DFT results

La2CoMnO6 in P21/c
functional: PBEsol
magnetic moment per atom: 0.60 μB per atom
experiment: saturation moment per atom = 0.568 μB (powder, 5 K, vibrating-sample magnetometry at 5 T)

BaSrPbS4 in P21/m
functional: r2SCAN
atomic volume: 29.5 Å3/atom

Tl3OAt(10-10) surface in P63/mmc, #194, 12.4 Å film
functional: HSE06
surface formation energy: 0.08 J/m²

Pd4TiZrHf2Ge8 in I4mm, #107
functional: SevenNet-0 (machine-learned potential)
shear modulus (VRH average): 33.56 GPa
VRH Young's modulus: 92.47 GPa
highest zone-center phonon frequency of the computed cell: 229.3 1/cm
HfTiPd2Ge4–HfZrPd2Ge4 mixing energy (P4mm endmembers as reference): 4.828 meV per atom
polycrystalline Poisson's ratio ν (Hill average): 0.378
polycrystalline longitudinal sound velocity: 4.342 km s⁻¹

RuMoHf2 in P4/mmm, #123, neutral interstitial boron atom (B_{i}), 32-atom cell, from the pure elements
functional: PBEsol
formation energy E_f: 0.27 eV

W3TaS7Te in P3m1, #156
functional: r2SCAN+D3(BJ)
density of states within about 0.4 eV of the Fermi energy: 0.205 states/eV per atom

BeCdZn2S2Te2 in Pm, #6
functional: PBEsol
Cd3BeS2Te2–Zn3BeS2Te2 mixing energy (Pm endmembers as reference): -1.962 meV per atom

NiNbAs, (100) surface slab, about 9 Å thick, with Sb for the outermost As
functional: r2SCAN
density of states within about 0.2 eV of the Fermi energy: 0.588 states/eV per atom

RhZnScO4 in Imma, #74, ruthenium atom occupying a rhodium lattice site (Ru_{Rh}), 1 in 4
functional: HSE06
remark: doubtful: it includes the strain energy of another functional's geometry
substitution energy E_sub: 0.21 eV

AlZr5HfAs2 in Amm2, #38
functional: HSE06
density of states within about 0.4 eV of the Fermi energy: 0.283 states/eV per atom
Zr6AlAs2–Hf6AlAs2 mixing energy (P-62m endmembers as reference): 13.19 meV per atom

L12 TiAl3 in Pm-3m, Cu substituting for Ti, 1 in 8
functional: MVS
density of states within about 0.4 eV of the Fermi energy: 0.460 states/eV per atom

Pb4Cd3S5Te2 in Cm
functional: PBEsol
heat of formation: -0.46 eV per atom